Computed values

Q: What does N12 give for a tetragonal TaNb4Mn5(101) slab [P4/mmm, no. 123] (11.9 Å film) (remark: doubtful: it includes the strain energy of another functional's geometry)?
A: The surface energy per unit area is 3.4 J m⁻².

Q: What does r2SCAN meta-GGA give for a neutral missing zinc atom (v(Zn)) (site 1 of 3) in monoclinic ZrPt6Zn5 [C2/m, no. 12] (36-atom cell)?
A: The average outward displacement of the defect's nearest neighbors is -0.040 Å and the maximum displacement of a host atom from its unrelaxed position is 0.112 Å.

Task: estimate the HSE06 hybrid DFT result for monoclinic ZnGeP2 [C2, no. 5].
Answer: me* 0.18 m_e

Task: estimate the r2SCAN meta-GGA result for tetragonal FeNi4Zn3 [P4/mmm, no. 123].
Answer: cell length a 2.671 Å and unit-cell edge length c 12.95 Å

Task: estimate the HSEsol result for a monoclinic ZrVSe4(001) slab [P2_1, no. 4] (13.1 Å film).
Answer: electron work function 5.0 eV

Task: estimate the HSE06 hybrid DFT result for a tetragonal Ti3InAl2(101) slab [P4/mmm, no. 123] (8.4 Å film).
Answer: D(E) averaged from about 0.2 eV below to about 0.2 eV above EF 0.519 states/eV per atom

Task: estimate the DFT (PBEsol) result for hexagonal MoCo5 [P-62m, no. 189].
Answer: mean atomic volume 11 Å³ per atom

Task: estimate the DFT-LDA result for Zn substituting for Ga in In2GaP3 [Pmn21] (1 in 4) (remark: doubtful: it includes the strain energy of another functional's geometry).
Answer: substitution energy 0.8 eV

Q: What does DFT (PBEsol) give for a monoclinic Ag2Cu2TeO6(010) slab [C2/m, no. 12] (13.2 Å film) (remark: not the ground state)?
A: The surface energy per unit area is 0.8 J m⁻².

Q: What does PET-OMAD-S (machine-learned potential) give for tetragonal Ti4Pd [I4/mmm, no. 139]?
A: The mean atomic volume is 16 Å³ per atom.

Q: What does SevenNet-0 (machine-learned potential) give for a sodium dopant on a lithium site (Na(Li)) in rhombohedral LiSr3NbO6 [R-3c, no. 167] (1 in 4)?
A: The substitution energy is 0.4 eV.

Q: What does BEEF-vdW give for the (11-20) surface of BaIrNiZn [R3m] (4.3 Å film) (remark: doubtful: it includes the strain energy of another functional's geometry)?
A: The surface energy per unit area is 1.0 J m⁻².

Task: estimate the DFT (PBEsol) result for a neutral copper-on-gallium antisite (Cu(Ga)) in tetragonal MnCu2Ga [P4/mmm, no. 123] (32-atom cell).
Answer: D(E) averaged from about 0.4 eV below to about 0.4 eV above EF 0.481 states/eV per atom, spin polarization ratio near the Fermi energy -5.44 %, total spin moment per cell 0.853 μB and maximum site-projected spin moment 3.044 μB

Q: What does rev-vdW-DF2 give for an orthorhombic TaNbGe(001) slab [Pnma, no. 62] (12.7 Å film) (remark: doubtful: it includes the strain energy of another functional's geometry)?
A: The surface energy per unit area is 2.4 J m⁻².

Task: estimate the rVV10 result for an ultrathin sheet of monoclinic WMo2S5Te [Cm, no. 8] (1 layer) (remark: doubtful).
Answer: orientationally averaged effective hole mass (harmonic average) 3.757 m_e

Task: estimate the MS-PBEl result for tetragonal CuIrIn4 [P4/mmm, no. 123].
Answer: D(E) averaged from about 0.4 eV below to about 0.4 eV above EF 0.413 states/eV per atom

Q: What does HSE06 hybrid DFT give for a monoclinic Sc8AgGa2(110) slab [C2/m, no. 12] (13.3 Å film)?
A: The D(E) averaged from about 0.2 eV below to about 0.2 eV above EF is 0.685 states/eV per atom.

Q: What does HSE03 give for orthorhombic GdTe3 [Cmcm, no. 63]?
A: The magnetic moment is 1.7 μB per atom.

Q: What does PET-OMat-S (machine-learned potential) give for hexagonal CaC6 [P6_3/mmc, no. 194]?
A: The bulk modulus B is 147 GPa.
When CaC6 (rhombohedral, R-3m) is measured, the bulk modulus is 119 GPa (300 K, synchrotron x-ray diffraction in diamond-anvil cell).

Task: estimate the PBEsol+DMFT result for hexagonal LaMn3Ge2 [P6_3/mmc, no. 194].
Answer: largest persistent d-electron local moment in the paramagnet 2.783 μB and largest instantaneous d-shell magnetic moment 3.129 μB

Task: estimate the DFT (PBEsol) result for monoclinic CuIrRu8Ni6 [C2/m, no. 12].
Answer: polycrystalline P-wave velocity 6.294 km s⁻¹, shear sound speed (polycrystalline) 3.428 km s⁻¹ and Debye temperature (elastic) 492.7 K

Q: What does r2SCAN meta-GGA give for a tetragonal Li4OBr2(100) slab [I4/mmm, no. 139] (9.7 Å film)?
A: The ionization energy is 5.9 eV.

Q: What does PET-OMAD-S (machine-learned potential) give for a monoclinic CaIrGaAl(001) slab [C2/m, no. 12] (21.3 Å film)?
A: The surface energy per unit area is 1.0 J m⁻².

Task: estimate the DFT-LDA result for a neutral Ag vacancy in Ag4SnSe5 [I4/m] (40-atom cell, from the pure elements) (remark: doubtful: it includes the strain energy of another functional's geometry).
Answer: E_f 0.5 eV